| Crystal | Symmetry | Case | Method | Result | measured |
|---|---|---|---|---|---|
| beta-quartz SiO₂ | - | - | r²SCAN | volume 13.6 Å³ per atom | volume 13.23 Å³/atom (diffraction) |
| IrB | No. 187 | - | SCAN | density of states within about 0.2 eV of the Fermi level 0.351 states/eV per atom; mean Fermi velocity 5.276 10⁵ m/s | - |
| CuAgGa₄As₂Te₄ | No. 21 | - | DFT-LDA | calculated band gap 0.00 eV | - |
| Cs₂SnF₂Br₂Cl₂ | No. 69 | fixed Cs₂GeF₂Br₂Cl₂ cell | HSE | calculated smallest direct gap 4.176 eV | - |